Computed values

| crystal | space group | case | theory | remark | result | measured |
|---|---|---|---|---|---|---|
| C11b molybdenum disilicide(001) slab | - | 3.9 Å thick film | DFT (PBEsol) | - | electron work function 4.4 eV | MoSi2 (I4/mmm): work function 4.5 eV (approximate mid-value of reported values) |
| Ta2NbSi9C12 | P31m | - | SevenNet-l3i5 (machine-learned potential) | - | Hill shear modulus 91.78 GPa; VRH-averaged elastic modulus E 237.5 GPa; frequency of the highest optical mode at Γ in the computed cell 814.2 cm⁻¹; alloy formation enthalpy from the P3m1 parent compounds TaSi3C4 and NbSi3C4 -0.781 meV atom⁻¹; Hill-averaged Poisson ratio 0.294; longitudinal wave speed cL in a polycrystal 7.779 km s⁻¹ | - |
| barium aluminum tantalate | Fm-3m, #225 | - | DFT (PBEsol) | - | ε∞ (isotropic average) 4.712; static refractive index n(0) averaged over directions 2.171; linear birefringence (e-ray index minus o-ray index) 0.000 | - |
| hafnia | Pca2_1, #29 | - | HSE06@PBE | - | calculated VBM–CBM gap 6.2 eV | HfO2 (phase not stated): band gap 6.0 eV |
| sphalerite-type cadmium telluride | - | - | bond-order (force field) | - | V/N 34 Å³ per atom | volume 34.01 Å³/atom (diffraction) |
| titanium monosilicide | Cmmm, #65 | scandium at the titanium position (ScTi), 1 out of 16 | DFT (PBEsol) | - | unit-cell edge length a 3.644 angstrom; lattice constant b 4.124 angstrom; c-axis length 3.798 angstrom; average nearest-neighbor distance at the 12-coordinate dopant site 2.783 angstrom; relative change in volume per atom 1.101 % | - |
| zinc-blende ZnSe | F-43m | (110) surface, 8.1 Å film | AM05 | - | calculated VBM–CBM gap 2.1 eV | ZnSe (F-43m): band gap 2.7 eV (p-type) |
| indium monotelluride | R3m, #160 | nanosheet, layer count 1 | PBEsol+D3(BJ) | - | reciprocal of the direction-averaged inverse hole effective mass 3.400 m0 | - |
| CaIn2As2 (calcium indium arsenide) | P6_3/mmc, #194 | neutral indium-on-calcium antisite defect (InCa), supercell size: 30 atoms, reference: pure elements | AM05 | doubtful: it includes the strain energy of another functional's geometry | defect formation enthalpy ΔHf 2.8 eV | - |
| PtZnO2 (platinum zinc oxide) | P4/nmm, #129 | nanosheet, N = 2 layers | DFT (PBE) | - | reciprocal of the direction-averaged inverse hole effective mass 1.359 m0 | - |
| Ti-Ga compound Ti5Ga4 | P6_3/mcm, #193 | neutral gallium vacancy (VGa) (8-fold site), Ga-rich limit, 36-atom supercell | DFT (PBEsol) | - | defect formation enthalpy ΔHf 1.2 eV | - |
| CrPSe4 | C2/m, #12 | nanosheet, layer count 1 | rev-vdW-DF2 | - | ⟨dNN⟩ 2.287 angstrom; distance between the outermost atomic planes 3.864 angstrom; unit-cell edge length a 7.527 angstrom; lattice constant b 11.59 angstrom | - |